First-principles data

Formula & Space group & experimental value & Method & Mean atomic volume [Å³/atom] \\
\hline
La(CN$_{2}$)Cl & P2$_{1}$/m & volume 15.92 Å³/atom (diffraction) & r2SCAN+rVV10 & 15.8 \\
magnesium pyroarsenate & C2 & Mg2As2O7 (C2/m): volume 11.77 Å³/atom (diffraction) & r2SCAN & 11.8 \\
Sb$_{4}$SeS$_{2}$ & R$\bar{3}$m & - & r2SCAN+rVV10 & 27.0 \\
calcium metasilicate & R$\bar{3}$m & CaSiO3 (P-1): volume 13.36 Å³/atom (diffraction) & HSE06 & 9.9 \\